Relaxed structures from a DFT study of Nb on W's site in WO3 (P21/c)

They can include metastable forms and reference structures, such as a clean host or a free molecule. Learned potentials proposed many of the starting structures, and made any amorphous part.

A periodic cell (NbO48W15, charge +2, net moment 1 μB), relaxed in HSE06 with forces of up to 0.42 eV/Å left:
64
Lattice="0 -10.3897 0 10.5708 0 0.0118 5.0934 -5.1948 7.7434" pbc="T T T"
O 9.211 -6.762 0.042
O 9.221 -1.58 0.024
O 3.927 -6.78 0.069
O 0.787 -7.807 0.815
O 2.504 -10.644 1.465
W 6.572 -9.223 1.647
W 6.404 -3.823 1.643
O 10.337 -10.253 1.696
O 5.058 -10.2 1.691
O 7.605 -5.338 1.664
O 10.34 -5.058 1.665
O 5.035 -4.939 1.653
W 1.277 -4.044 1.651
O 7.748 -10.587 1.786
O 2.469 -5.398 1.8
O 10.78 -7.574 1.977
Nb 11.89 -9.417 2.099
O 8.111 -7.969 2.131
O 5.52 -7.572 2.059
W 8.958 -6.394 2.113
O 2.818 -2.791 2.146
O 8.07 -2.839 2.123
O 10.759 -2.448 2.084
W 3.885 -11.754 2.177
W 9.233 -11.845 2.202
W 3.97 -6.645 2.221
O 5.505 -2.31 2.162
O 2.85 -8.029 2.296
O 6.479 -4.216 3.725
O 6.473 -9.345 3.807
O 9.136 -6.168 3.831
O 11.747 -4.171 3.813
O 9.221 -11.518 3.91
O 3.83 -11.367 3.87
O 11.797 -9.586 3.937
O 4.05 -6.215 3.916
W 6.45 -3.855 5.411
O 12.955 -12.863 5.543
W 6.498 -9.033 5.515
O 10.27 -7.963 5.51
O 12.952 -7.675 5.533
W 11.774 -3.831 5.52
O 4.991 -13.195 5.619
O 4.999 -7.963 5.648
O 7.68 -7.676 5.552
O 10.265 -13.177 5.655
O 7.624 -12.937 5.657
W 11.748 -8.959 5.682
O 7.891 -10.336 5.929
O 13.218 -5.11 5.93
O 5.287 -10.568 5.996
O 10.579 -5.369 5.979
W 9.16 -11.642 6.105
W 14.397 -11.603 6.076
O 10.57 -10.541 6.123
O 13.181 -10.268 6.073
W 9.113 -6.399 6.058
W 14.488 -6.405 6.081
O 7.864 -5.076 6.068
O 5.359 -5.295 6.166
O 11.775 -14.097 7.681
O 6.497 -8.901 7.694
O 11.669 -8.696 7.657
O 9.155 -6.837 7.736

A periodic cell (NbO48W15, charge +1), relaxed in HSE06 with forces of up to 0.53 eV/Å left:
64
Lattice="0 -10.3897 0 10.5708 0 0.0118 5.0934 -5.1948 7.7434" pbc="T T T"
O 9.193 -6.763 0.016
O 9.214 -1.599 0.028
O 3.939 -6.789 0.083
O 0.821 -7.895 0.705
O 2.508 -10.583 1.495
W 6.569 -9.222 1.649
O 5.076 -4.981 1.647
O 10.339 -5.014 1.639
W 1.28 -4.047 1.648
W 6.454 -3.868 1.628
O 10.296 -10.287 1.716
O 5.062 -10.205 1.682
O 7.69 -5.345 1.701
O 7.733 -10.591 1.786
O 2.484 -5.386 1.806
Nb 11.819 -9.315 1.968
O 10.839 -7.479 1.993
O 8.1 -7.987 2.138
O 5.534 -7.578 2.088
W 9.05 -6.476 2.118
O 8.051 -2.822 2.144
O 10.744 -2.455 2.118
O 5.464 -2.358 2.11
W 9.236 -11.84 2.232
W 3.876 -11.747 2.164
O 2.783 -2.767 2.155
W 3.977 -6.647 2.25
O 2.896 -8.027 2.355
O 6.471 -4.22 3.747
O 6.468 -9.365 3.82
O 9.213 -6.226 3.835
O 11.739 -4.187 3.823
O 9.197 -11.516 3.941
O 3.851 -11.369 3.864
O 11.72 -9.465 3.886
O 4.064 -6.182 3.944
W 6.433 -3.853 5.423
O 12.935 -12.86 5.533
W 6.493 -9.028 5.525
O 7.677 -7.676 5.536
O 12.95 -7.666 5.532
W 11.759 -3.828 5.526
O 4.963 -13.189 5.58
W 11.753 -8.972 5.621
O 4.999 -7.957 5.65
O 10.255 -7.971 5.572
O 10.245 -13.189 5.655
O 7.607 -12.933 5.682
O 5.283 -10.562 6.006
O 7.888 -10.331 5.96
O 13.172 -10.274 6.01
O 10.584 -5.373 6.004
O 7.867 -5.085 6.027
O 13.214 -5.1 5.954
W 9.151 -11.64 6.12
W 14.402 -11.609 6.055
O 10.57 -10.553 6.104
W 9.12 -6.41 6.056
W 14.471 -6.402 6.091
O 5.352 -5.287 6.198
O 11.767 -14.08 7.682
O 6.506 -8.879 7.69
O 11.708 -8.745 7.653
O 9.108 -6.821 7.74

A periodic cell (NbO48W15, net moment 1 μB), relaxed in HSE06 with forces of up to 0.24 eV/Å left:
64
Lattice="0 -10.3897 0 10.5708 0 0.0118 5.0934 -5.1948 7.7434" pbc="T T T"
O 3.928 -6.78 0.04
O 9.207 -6.74 0.029
O 3.971 -1.579 0.025
O 9.239 -1.578 0.032
W 1.248 -3.99 1.649
O 2.459 -10.56 1.653
O 5.039 -10.189 1.693
O 10.249 -10.212 1.704
W 6.527 -9.183 1.654
O 2.457 -5.339 1.743
O 7.738 -5.326 1.72
O 5.065 -4.987 1.663
O 10.33 -4.988 1.699
W 6.522 -3.954 1.653
O 7.7 -10.552 1.758
Nb 11.772 -9.216 1.862
O 10.73 -7.532 2.011
O 5.472 -7.571 2.107
O 5.442 -2.38 2.098
O 10.731 -2.404 2.132
W 3.902 -11.768 2.185
W 9.217 -11.781 2.214
O 8.052 -7.957 2.161
W 3.931 -6.591 2.218
W 9.175 -6.565 2.188
O 2.763 -2.763 2.157
O 8.037 -2.759 2.167
O 2.806 -7.944 2.26
O 6.469 -9.354 3.824
O 6.457 -4.173 3.793
O 11.757 -4.175 3.833
O 3.889 -11.404 3.893
O 9.209 -11.412 3.917
O 11.732 -9.417 3.873
O 3.952 -6.172 3.915
O 9.194 -6.227 3.898
O 7.652 -12.836 5.505
W 6.459 -9.001 5.528
W 6.486 -3.807 5.5
W 11.754 -3.808 5.535
O 10.245 -13.17 5.625
O 12.936 -12.843 5.557
W 11.746 -8.989 5.597
O 4.94 -7.981 5.606
O 10.225 -7.984 5.614
O 7.629 -7.638 5.569
O 12.91 -7.641 5.551
O 4.978 -13.179 5.675
O 5.307 -10.559 6.02
O 7.905 -10.266 5.986
O 13.193 -10.25 6.001
O 5.326 -5.358 6.04
O 10.591 -5.367 6.028
O 7.908 -5.056 5.995
O 13.195 -5.071 5.992
W 9.132 -11.607 6.083
W 14.412 -11.601 6.072
O 10.592 -10.556 6.081
W 9.135 -6.415 6.07
W 14.439 -6.4 6.077
O 6.563 -14.01 7.654
O 11.722 -14.024 7.689
O 6.428 -8.825 7.687
O 11.725 -8.783 7.68

A periodic cell (NbO48W15, charge -1), relaxed in HSE06 with forces of up to 0.34 eV/Å left:
64
Lattice="0 -10.3897 0 10.5708 0 0.0118 5.0934 -5.1948 7.7434" pbc="T T T"
O 3.967 -6.775 0.042
O 9.244 -6.777 0.044
O 3.978 -1.602 0.032
O 9.248 -1.603 0.037
Nb 1.245 -9.173 1.615
O 2.491 -10.586 1.69
O 7.723 -10.535 1.749
O 5.056 -10.202 1.718
O 10.279 -10.238 1.686
W 6.534 -9.185 1.666
O 2.455 -5.344 1.732
O 7.745 -5.305 1.733
O 5.064 -5 1.709
O 10.337 -5.002 1.714
W 1.253 -3.992 1.662
W 6.535 -3.945 1.671
O 5.463 -7.586 2.147
O 5.435 -2.387 2.134
W 3.887 -11.77 2.211
W 9.244 -11.758 2.219
O 2.8 -7.939 2.18
O 8.03 -7.943 2.173
O 10.704 -7.549 2.16
W 3.942 -6.584 2.213
W 9.2 -6.58 2.219
O 2.762 -2.786 2.188
O 8.04 -2.727 2.166
O 10.736 -2.418 2.165
O 6.485 -9.376 3.84
O 6.488 -4.17 3.845
O 11.769 -4.192 3.85
O 3.879 -11.396 3.919
O 9.201 -11.398 3.929
O 11.767 -9.405 3.863
O 3.908 -6.196 3.92
O 9.158 -6.199 3.926
W 6.454 -9.001 5.543
W 11.738 -8.998 5.547
O 4.928 -13.17 5.573
O 10.227 -13.184 5.612
O 7.638 -12.822 5.556
O 12.908 -12.837 5.585
O 4.941 -7.994 5.597
O 10.221 -7.986 5.589
O 7.624 -7.645 5.581
O 12.915 -7.639 5.571
W 6.454 -3.786 5.561
W 11.741 -3.809 5.553
O 5.323 -10.57 6.041
O 7.92 -10.256 6.015
O 13.205 -10.255 6.029
O 5.316 -5.38 6.029
O 10.611 -5.377 6.044
O 7.925 -5.067 6.007
O 13.203 -5.06 6.024
W 9.135 -11.603 6.085
W 14.415 -11.601 6.088
O 10.608 -10.568 6.06
W 9.132 -6.408 6.08
W 14.417 -6.411 6.086
O 6.416 -13.989 7.614
O 11.701 -14.012 7.703
O 6.42 -8.813 7.701
O 11.698 -8.792 7.705

A periodic cell (NbO48W15, net moment 1 μB), relaxed in HSE06 with forces of up to 0.23 eV/Å left:
64
Lattice="0 -10.3897 0 10.5708 0 0.0118 5.0934 -5.1948 7.7434" pbc="T T T"
O 3.959 -6.772 0.041
O 9.237 -1.606 0.045
O 9.252 -6.806 0.058
O 4.026 -1.622 0.054
O 2.523 -10.536 1.639
Nb 1.128 -9.011 1.615
O 7.735 -10.523 1.742
O 10.351 -10.271 1.673
O 5.024 -10.205 1.71
W 6.539 -9.176 1.673
O 7.736 -5.33 1.679
O 5.061 -5.009 1.701
O 10.324 -5.002 1.7
W 1.235 -3.991 1.662
W 6.535 -3.967 1.663
O 2.468 -5.314 1.752
O 2.804 -7.975 2.144
O 5.459 -7.594 2.139
W 3.98 -11.788 2.235
W 9.232 -11.78 2.214
O 8.02 -7.945 2.19
O 10.693 -7.488 2.207
W 3.942 -6.591 2.205
W 9.136 -6.535 2.233
O 2.716 -2.671 2.154
O 8.026 -2.746 2.165
O 5.464 -2.418 2.209
O 10.712 -2.437 2.173
O 6.469 -9.385 3.833
O 11.771 -9.411 3.843
O 6.505 -4.22 3.833
O 11.773 -4.185 3.832
O 3.899 -11.382 3.922
O 9.189 -11.398 3.913
O 3.903 -6.221 3.906
O 9.105 -6.152 3.925
O 4.942 -13.166 5.545
O 7.652 -12.853 5.54
W 6.451 -9.01 5.537
W 11.733 -9.008 5.524
W 6.452 -3.801 5.538
W 11.744 -3.816 5.535
O 10.24 -13.176 5.61
O 12.924 -12.854 5.583
O 4.946 -7.99 5.603
O 10.23 -7.971 5.564
O 7.635 -7.662 5.588
O 12.923 -7.662 5.569
O 7.901 -10.278 6.006
O 13.189 -10.277 6.043
O 5.296 -5.372 6.034
O 10.591 -5.366 6.035
O 13.182 -5.082 6.018
W 9.128 -11.611 6.078
W 14.412 -11.61 6.102
O 5.31 -10.566 6.058
O 10.589 -10.558 6.054
W 9.126 -6.415 6.101
W 14.409 -6.421 6.088
O 7.899 -5.086 6.063
O 6.367 -13.926 7.616
O 11.699 -14.015 7.714
O 6.417 -8.817 7.704
O 11.675 -8.776 7.711

A periodic cell (NbO48W15, charge +3), relaxed in HSE06 with forces of up to 0.22 eV/Å left:
64
Lattice="0 -10.3897 0 10.5708 0 0.0118 5.0934 -5.1948 7.7434" pbc="T T T"
O 3.948 -1.578 0.049
O 3.733 -6.859 0.07
O 9.333 -6.826 0.069
O 9.198 -1.506 0.079
O 0.345 -9.446 0.519
O 5.052 -5.032 1.525
O 2.431 -10.603 1.708
O 5.131 -10.281 1.715
W 6.442 -9.056 1.673
O 7.761 -5.329 1.664
O 10.361 -5.01 1.726
W 6.54 -4.032 1.694
W 1.142 -3.819 1.676
O 7.977 -10.417 1.81
O 2.423 -5.353 1.852
O 5.426 -7.58 1.978
O 10.716 -2.235 1.975
W 3.93 -11.814 2.224
O 8.013 -7.891 2.176
O 10.711 -7.756 2.162
W 9.242 -6.613 2.206
W 3.867 -6.372 2.188
O 2.745 -2.79 2.176
O 5.413 -2.484 2.158
W 9.011 -11.827 2.26
Nb 12.129 -9.135 2.387
O 7.976 -2.828 2.379
O 2.933 -8.006 2.51
O 6.395 -4.354 3.703
O 6.445 -9.332 3.802
O 11.662 -4.072 3.821
O 3.865 -11.41 3.912
O 9.287 -11.421 3.925
O 9.189 -6.215 3.896
O 4.043 -6.11 3.882
O 11.681 -9.658 4.071
W 6.426 -3.834 5.365
O 7.637 -12.935 5.459
W 6.51 -9.059 5.516
O 12.946 -7.728 5.549
W 11.789 -3.85 5.545
O 4.985 -13.172 5.569
O 12.966 -12.894 5.595
O 7.658 -7.672 5.56
O 10.264 -13.13 5.731
O 4.969 -7.951 5.671
O 10.261 -7.944 5.66
W 11.714 -8.967 5.831
O 7.832 -10.347 5.916
O 13.115 -5.175 5.891
O 5.247 -10.524 6.017
O 5.262 -5.311 6.048
O 10.487 -5.312 6.031
W 9.144 -11.677 6.136
W 14.396 -11.605 6.116
W 14.464 -6.458 6.099
W 9.062 -6.381 6.105
O 7.776 -5.067 6.086
O 13.124 -10.326 6.157
O 10.483 -10.507 6.309
O 6.4 -14.132 7.736
O 11.764 -14.091 7.704
O 6.454 -8.852 7.712
O 11.795 -8.662 7.749

A periodic cell (NbO48W15, charge +3, net moment 2 μB), relaxed in HSE06 with forces of up to 0.14 eV/Å left:
64
Lattice="0 -10.3897 0 10.5708 0 0.0118 5.0934 -5.1948 7.7434" pbc="T T T"
O 6.694 -3.419 0.027
O 3.992 -1.534 0.048
O 0.847 -8.827 0.129
O 3.758 -6.859 0.058
O 9.43 -6.808 0.076
O 9.204 -1.514 0.066
O 10.446 -9.445 0.464
O 5.05 -5 1.523
O 7.76 -5.343 1.636
O 2.325 -10.581 1.664
W 6.444 -9.037 1.665
W 6.568 -4.057 1.7
W 1.149 -3.813 1.67
O 7.923 -10.459 1.798
O 5.091 -10.235 1.757
O 10.373 -5.038 1.786
O 5.485 -7.535 1.948
O 2.43 -5.387 1.857
O 10.698 -2.276 1.94
O 8.062 -7.918 2.092
O 2.736 -2.789 2.098
W 3.942 -11.804 2.197
W 9.002 -11.827 2.233
W 9.303 -6.644 2.225
W 3.884 -6.365 2.182
O 5.391 -2.464 2.21
O 10.746 -7.778 2.329
O 7.969 -2.829 2.405
Nb 1.62 -9.124 2.459
O 3.039 -8.043 2.495
O 6.419 -4.373 3.696
O 6.496 -9.28 3.783
O 11.726 -4.043 3.815
O 3.786 -11.406 3.888
O 9.336 -11.403 3.882
O 9.113 -6.231 3.904
O 4.072 -6.115 3.877
O 11.779 -9.711 4.14
W 6.432 -3.834 5.352
O 4.981 -13.203 5.538
O 7.625 -12.919 5.459
W 6.564 -9.1 5.511
W 11.846 -3.892 5.546
O 10.253 -7.957 5.646
O 12.934 -7.692 5.559
O 7.643 -7.65 5.622
O 10.27 -13.145 5.711
O 12.959 -12.868 5.651
O 4.965 -7.978 5.667
O 5.277 -10.551 5.923
O 7.88 -10.337 5.866
W 11.707 -8.935 5.868
O 13.175 -5.151 5.865
O 5.315 -5.343 6.041
O 10.515 -5.329 5.961
W 9.202 -11.716 6.125
W 14.389 -11.586 6.121
W 14.521 -6.502 6.082
W 9.04 -6.343 6.097
O 7.809 -5.016 6.119
O 13.173 -10.289 6.244
O 10.514 -10.518 6.316
O 11.739 -14.133 7.685
O 6.43 -8.925 7.696

A periodic cell (NbO48W15, charge +2, net moment 1 μB), relaxed in DD-RSH-CAM with forces of up to 0.40 eV/Å left:
64
Lattice="0 -10.3897 0 10.5708 0 0.0118 5.0934 -5.1948 7.7434" pbc="T T T"
O 9.228 -6.69 0.035
O 9.219 -1.512 0.017
O 3.923 -6.711 0.061
O 0.74 -7.863 0.782
O 2.548 -10.586 1.506
O 10.382 -10.298 1.736
O 5.101 -10.233 1.743
W 6.578 -9.23 1.651
O 7.653 -5.289 1.724
O 10.386 -5.101 1.721
O 5.078 -4.973 1.692
W 1.284 -4.051 1.658
W 6.407 -3.83 1.652
O 7.785 -10.544 1.844
O 10.732 -7.632 1.92
O 2.507 -5.355 1.856
O 5.479 -7.605 2.012
O 10.718 -2.49 2.032
Nb 11.892 -9.405 2.117
O 8.072 -7.926 2.069
W 8.968 -6.396 2.112
O 8.033 -2.788 2.078
O 2.779 -2.748 2.092
O 5.459 -2.347 2.105
W 3.877 -11.75 2.169
W 9.232 -11.848 2.202
W 3.968 -6.646 2.215
O 2.811 -7.982 2.253
O 6.475 -4.146 3.726
O 6.467 -9.272 3.817
O 9.143 -6.247 3.823
O 11.746 -4.095 3.826
O 9.235 -11.583 3.905
O 3.819 -11.427 3.858
O 11.796 -9.516 3.941
O 4.062 -6.28 3.906
W 6.453 -3.842 5.409
W 6.503 -9.035 5.521
W 11.777 -3.833 5.529
O 5.041 -13.143 5.648
O 13.003 -12.921 5.608
O 10.325 -7.919 5.556
O 7.731 -7.736 5.606
O 12.999 -7.731 5.592
O 10.318 -13.132 5.712
O 7.673 -12.992 5.707
W 11.753 -8.956 5.703
O 5.054 -7.914 5.702
O 5.231 -10.52 5.946
O 7.84 -10.394 5.876
O 10.527 -5.325 5.933
O 13.176 -5.164 5.875
O 13.128 -10.327 6.026
O 7.815 -5.134 6.006
W 9.154 -11.637 6.103
W 14.393 -11.598 6.072
O 10.514 -10.497 6.079
W 9.11 -6.397 6.051
W 14.485 -6.4 6.08
O 5.309 -5.246 6.126
O 11.773 -14.174 7.691
O 6.494 -8.979 7.705
O 11.67 -8.766 7.665
O 9.154 -6.769 7.726

A periodic cell (NbO48W15, charge +1), relaxed in DD-RSH-CAM with forces of up to 0.41 eV/Å left:
64
Lattice="0 -10.3897 0 10.5708 0 0.0118 5.0934 -5.1948 7.7434" pbc="T T T"
O 9.208 -6.692 0.011
O 9.214 -1.529 0.021
O 3.935 -6.721 0.074
O 0.766 -7.95 0.706
O 2.546 -10.534 1.542
W 6.454 -3.871 1.628
O 5.106 -10.243 1.731
W 6.573 -9.227 1.653
O 10.387 -5.056 1.694
O 5.123 -5.018 1.686
W 1.287 -4.054 1.655
O 7.774 -10.545 1.846
O 10.345 -10.327 1.762
O 7.735 -5.296 1.754
O 2.523 -5.346 1.86
Nb 11.82 -9.306 1.988
O 5.493 -7.614 2.04
O 10.787 -7.53 1.967
O 5.417 -2.398 2.048
O 8.06 -7.941 2.079
W 9.051 -6.472 2.12
O 8.011 -2.773 2.091
O 2.745 -2.726 2.102
O 10.702 -2.495 2.065
W 9.237 -11.845 2.229
W 3.866 -11.744 2.157
W 3.977 -6.647 2.242
O 2.861 -7.983 2.312
O 6.468 -4.143 3.743
O 6.462 -9.295 3.83
O 9.209 -6.297 3.83
O 11.739 -4.115 3.834
O 9.208 -11.587 3.934
O 3.847 -11.433 3.852
O 11.714 -9.39 3.89
O 4.079 -6.245 3.934
W 6.437 -3.841 5.421
W 6.497 -9.031 5.531
W 11.764 -3.83 5.534
O 5.013 -13.139 5.61
O 12.984 -12.918 5.596
W 11.76 -8.969 5.634
O 10.312 -7.924 5.623
O 7.727 -7.736 5.589
O 12.999 -7.721 5.584
O 10.299 -13.145 5.71
O 7.653 -12.988 5.731
O 5.054 -7.911 5.702
O 7.838 -10.389 5.905
O 13.174 -5.155 5.898
O 5.228 -10.515 5.961
O 13.12 -10.333 5.955
W 9.114 -6.406 6.049
O 10.531 -5.329 5.956
O 7.819 -5.14 5.962
W 9.147 -11.636 6.117
W 14.398 -11.605 6.054
O 10.514 -10.508 6.06
W 14.472 -6.399 6.087
O 5.305 -5.241 6.154
O 11.77 -14.16 7.691
O 6.507 -8.956 7.7
O 11.714 -8.818 7.654
O 9.103 -6.747 7.731

A periodic cell (NbO48W15, net moment 1 μB), relaxed in DD-RSH-CAM with forces of up to 0.19 eV/Å left:
64
Lattice="0 -10.3897 0 10.5708 0 0.0118 5.0934 -5.1948 7.7434" pbc="T T T"
O 3.967 -6.692 0.027
O 9.237 -6.716 0.038
O 4.033 -1.548 0.047
O 9.241 -1.523 0.029
Nb 1.11 -8.998 1.606
O 2.543 -10.504 1.709
O 10.362 -10.281 1.715
W 6.538 -9.184 1.676
O 7.785 -5.29 1.748
O 5.115 -5.03 1.745
W 1.245 -3.997 1.666
W 6.538 -3.955 1.665
O 7.744 -10.5 1.811
O 5.04 -10.215 1.756
O 2.509 -5.283 1.808
O 10.369 -5.021 1.754
O 2.799 -7.957 2.074
O 8.01 -7.919 2.134
O 5.446 -7.608 2.076
O 10.676 -7.495 2.103
O 8.024 -2.716 2.093
O 2.717 -2.643 2.094
O 5.462 -2.429 2.141
O 10.705 -2.45 2.106
W 3.992 -11.795 2.218
W 9.244 -11.779 2.196
W 3.938 -6.601 2.186
W 9.117 -6.527 2.219
O 6.459 -9.306 3.84
O 11.741 -9.309 3.832
O 6.507 -4.144 3.84
O 11.774 -4.103 3.835
O 3.919 -11.468 3.909
O 9.207 -11.479 3.896
O 3.908 -6.307 3.887
O 9.127 -6.24 3.915
W 6.462 -9.008 5.544
W 11.744 -9.008 5.52
W 6.467 -3.8 5.547
W 11.754 -3.815 5.539
O 4.985 -13.129 5.592
O 7.694 -12.895 5.587
O 12.961 -12.9 5.638
O 10.273 -7.937 5.63
O 7.675 -7.706 5.641
O 12.963 -7.708 5.614
O 10.284 -13.142 5.663
O 4.992 -7.954 5.658
O 7.867 -10.325 5.936
O 13.152 -10.323 5.941
O 13.144 -5.13 5.946
O 5.269 -10.525 6.011
O 10.552 -10.523 5.991
O 5.253 -5.337 5.971
O 10.55 -5.329 5.984
O 7.864 -5.133 6.005
W 9.132 -11.609 6.066
W 14.419 -11.609 6.084
W 9.133 -6.415 6.096
W 14.411 -6.419 6.074
O 6.366 -14.002 7.61
O 11.707 -14.097 7.721
O 6.431 -8.897 7.711
O 11.688 -8.858 7.713

A periodic cell (NbO48W15, charge -1), relaxed in DD-RSH-CAM with forces of up to 0.36 eV/Å left:
64
Lattice="0 -10.3897 0 10.5708 0 0.0118 5.0934 -5.1948 7.7434" pbc="T T T"
O 3.969 -6.699 0.036
O 9.244 -6.701 0.038
O 3.977 -1.525 0.028
O 9.249 -1.527 0.032
Nb 1.251 -9.174 1.619
O 2.544 -10.529 1.746
O 10.328 -10.279 1.735
W 6.538 -9.189 1.67
W 1.256 -3.997 1.665
W 6.541 -3.948 1.675
O 7.771 -10.48 1.808
O 5.108 -10.245 1.765
O 2.502 -5.289 1.79
O 7.792 -5.251 1.792
O 5.115 -5.04 1.758
O 10.386 -5.046 1.762
O 2.756 -7.883 2.119
O 7.982 -7.889 2.116
O 5.416 -7.627 2.097
O 10.653 -7.592 2.108
O 2.716 -2.733 2.132
O 7.995 -2.674 2.11
O 10.688 -2.461 2.114
O 5.392 -2.428 2.084
W 3.887 -11.771 2.21
W 9.242 -11.761 2.217
W 3.94 -6.584 2.208
W 9.195 -6.582 2.215
O 6.48 -9.301 3.846
O 3.886 -11.471 3.916
O 9.205 -11.473 3.924
O 11.76 -9.328 3.867
O 3.915 -6.271 3.914
O 9.163 -6.274 3.921
O 6.482 -4.099 3.852
O 11.763 -4.117 3.856
W 6.458 -9 5.547
O 4.977 -13.128 5.626
O 7.683 -12.878 5.612
O 12.954 -12.892 5.642
W 11.741 -8.996 5.552
O 4.989 -7.952 5.648
O 10.268 -7.943 5.641
O 7.67 -7.7 5.638
O 12.961 -7.693 5.627
W 6.458 -3.787 5.566
W 11.743 -3.808 5.557
O 10.276 -13.142 5.663
O 7.877 -5.122 5.949
O 5.273 -10.527 5.993
O 10.557 -10.526 6.011
O 7.872 -10.311 5.957
O 13.156 -10.31 5.971
O 5.263 -5.338 5.98
O 10.56 -5.333 5.995
O 13.154 -5.116 5.966
W 9.13 -11.599 6.08
W 14.409 -11.596 6.084
W 9.125 -6.404 6.075
W 14.412 -6.407 6.08
O 6.419 -14.065 7.617
O 11.701 -14.088 7.708
O 6.419 -8.889 7.706
O 11.698 -8.867 7.711

A periodic cell (NbO48W15, net moment 1 μB), relaxed in DD-RSH-CAM with forces of up to 0.20 eV/Å left:
64
Lattice="0 -10.3897 0 10.5708 0 0.0118 5.0934 -5.1948 7.7434" pbc="T T T"
O 3.966 -6.699 0.033
O 9.255 -6.734 0.049
O 4.038 -1.56 0.05
O 9.238 -1.53 0.036
Nb 1.12 -9.009 1.615
O 2.552 -10.497 1.68
O 10.38 -10.298 1.723
W 6.54 -9.182 1.679
O 7.793 -5.27 1.725
O 5.118 -5.047 1.749
W 1.243 -3.998 1.669
W 6.537 -3.959 1.666
O 7.767 -10.478 1.805
O 5.058 -10.235 1.763
O 2.514 -5.269 1.808
O 10.376 -5.042 1.757
O 2.773 -7.934 2.082
O 7.979 -7.892 2.138
O 5.42 -7.629 2.09
O 7.99 -2.696 2.104
O 2.689 -2.632 2.099
O 10.675 -2.47 2.118
W 3.978 -11.794 2.229
W 9.233 -11.779 2.206
O 10.649 -7.527 2.153
W 3.938 -6.595 2.196
W 9.125 -6.529 2.23
O 5.426 -2.452 2.175
O 6.465 -9.312 3.844
O 11.764 -9.335 3.845
O 6.513 -4.158 3.845
O 11.77 -4.109 3.841
O 3.895 -11.454 3.915
O 9.197 -11.474 3.904
O 3.904 -6.299 3.896
O 9.101 -6.218 3.921
W 6.457 -9.01 5.546
W 11.735 -9.007 5.526
W 6.457 -3.8 5.546
W 11.748 -3.817 5.543
O 4.991 -13.122 5.582
O 7.699 -12.907 5.596
O 12.968 -12.911 5.645
O 10.279 -7.928 5.606
O 7.682 -7.715 5.645
O 12.969 -7.718 5.621
O 10.29 -13.134 5.66
O 4.997 -7.947 5.656
O 7.855 -10.333 5.95
O 5.258 -10.522 6.011
O 10.539 -10.515 6.002
O 13.14 -10.331 5.985
O 5.243 -5.33 5.981
O 10.538 -5.324 5.989
O 7.853 -5.139 6.024
O 13.132 -5.139 5.96
W 9.124 -11.609 6.074
W 14.409 -11.609 6.098
W 9.122 -6.414 6.101
W 14.404 -6.418 6.082
O 6.35 -13.991 7.619
O 11.695 -14.093 7.724
O 6.42 -8.893 7.715
O 11.666 -8.842 7.718

A periodic cell (NbO48W15, charge +3), relaxed in DD-RSH-CAM with forces of up to 0.30 eV/Å left:
64
Lattice="0 -10.3897 0 10.5708 0 0.0118 5.0934 -5.1948 7.7434" pbc="T T T"
O 6.734 -3.509 0.015
O 3.941 -1.479 0.043
O 3.727 -6.815 0.053
O 9.371 -6.766 0.071
O 9.205 -1.441 0.062
O 0.347 -9.529 0.495
O 5.106 -5.085 1.527
W 6.438 -9.063 1.676
O 7.795 -5.29 1.72
W 6.545 -4.049 1.702
W 1.135 -3.827 1.68
O 2.435 -10.552 1.771
O 7.999 -10.395 1.839
O 5.164 -10.313 1.784
O 10.399 -5.05 1.792
O 5.392 -7.625 1.937
O 2.468 -5.314 1.883
O 10.663 -2.283 1.937
O 7.993 -7.863 2.101
O 2.697 -2.745 2.112
O 5.352 -2.527 2.097
W 3.923 -11.817 2.212
O 10.686 -7.793 2.172
W 9.254 -6.635 2.208
W 3.873 -6.37 2.181
W 9 -11.819 2.251
Nb 12.12 -9.104 2.438
O 7.911 -2.765 2.358
O 2.899 -7.962 2.482
O 6.364 -4.292 3.686
O 6.461 -9.256 3.812
O 11.684 -4.001 3.836
O 3.863 -11.494 3.904
O 9.306 -11.455 3.905
O 9.169 -6.293 3.892
O 4.069 -6.145 3.861
O 11.684 -9.616 4.105
W 6.439 -3.829 5.349
O 7.685 -12.986 5.476
W 6.516 -9.062 5.522
O 5.053 -13.129 5.62
O 12.991 -7.766 5.588
O 7.71 -7.734 5.633
W 11.799 -3.853 5.554
O 13.019 -12.952 5.665
O 5.017 -7.9 5.706
O 10.319 -7.893 5.711
O 10.319 -13.078 5.763
O 13.078 -5.221 5.841
O 7.791 -10.398 5.866
W 11.726 -8.951 5.867
O 5.197 -10.48 5.957
O 5.215 -5.259 6.005
O 10.437 -5.266 5.972
O 7.729 -5.121 6.006
W 9.153 -11.667 6.131
W 14.393 -11.598 6.12
O 13.089 -10.377 6.137
W 9.054 -6.366 6.097
W 14.471 -6.445 6.09
O 10.437 -10.461 6.285
O 6.355 -14.191 7.738
O 11.743 -14.17 7.714
O 6.428 -8.925 7.726
